Computed values

rubidium tin tribromide (Pm-3m, #221), +1% (111) biaxial strain by PBE -> mean electron effective mass 0.13 electron masses
BaSrZrNbO6 (P4mm, #99), -1.2% (100) biaxial strain by PBE -> volume 14.1 Å³ per atom
Rb2MnTe2 (Ibam), -0.75% biaxial strain in the (001) plane by PBEsol -> longest distance from Te to its first shell of neighbours 2.717 Å, strain normal to the (001) plane 0.382 %
zinc-blende GaSb (F-43m) by r²SCAN -> longitudinal speed of sound in a polycrystal 4.254 km/s, elastic Debye temperature 270.1 K [observed: longitudinal speed of sound = 4.26 km/s (298 K), Debye temperature = 266 K]
ordered Hf0.5Zr0.5C (R-3m, #166), [1-100]–[11-20] shear strain: +2.25% by PET-OMAD-S (machine-learned potential) -> energy relative to the unstrained cell 2.865 meV/atom, shear stress 3.321 GPa
ordered Ba0.5Ca0.5Hf0.5Ti0.5O3 (I-4, #82), -4.5% (001) biaxial strain by LDA -> mean in-plane stress, positive in tension -16.25 GPa
Bi3Te2S (P-3m1, #164) by PET-MAD-S 1.6+D3(BJ) (machine-learned potential) -> volume 32.2 Å³ per atom
ordered Cd0.875Zn0.125Se (P3m1, #156) by LDA -> calculated smallest direct gap 0.355 eV
ScAlO3 (R32), -2.4% uniaxial strain along [0001] by rigid-ion Morse (force field) -> volume 10.0 Å³ per atom [observed: unstrained ScAlO3 (Pnma): volume = 9.30 Å³/atom (283 K, diffraction)]
Co4Pt2TiNiAl8 (Imm2, #44), +3% (001) biaxial strain by PBE -> volume 13.5 Å³ per atom
InB2N2P (Imm2, #44) by PBEsol -> volume 16.4 Å³ per atom
PdNiSi (F-43m) by PBEsol -> density 7.586 g/cm³, mean distance to the nearest neighbour 2.395 Å, lattice constant a 5.530 Å, mean distance from the Pd site to its 4 nearest neighbours 2.395 Å
HfZr2O6 (C2, #5), uniaxially strained by +1.2% along [100] by PBEsol -> longest distance from O to its first shell of neighbours 1.959 Å, mean transverse strain -0.417 %
ordered Mg0.5Zn0.5O (P3m1, #156), P3m1 site ordering, fraction of unlike pairs = 33% by PBEsol -> formation energy -2.10 eV per atom
LaCrNi2Tl6 (Pmmn) by PBE -> lattice constant a 4.563 Å, lattice constant b 7.875 Å, lattice constant c 12.92 Å
WCrO6 (P4mm, #99), at the lattice parameters of WMoO6 by PBE (remark: doubtful) -> mean distance to the nearest neighbour 1.768 Å, mean distance from the Cr site to its 5 nearest neighbours 1.804 Å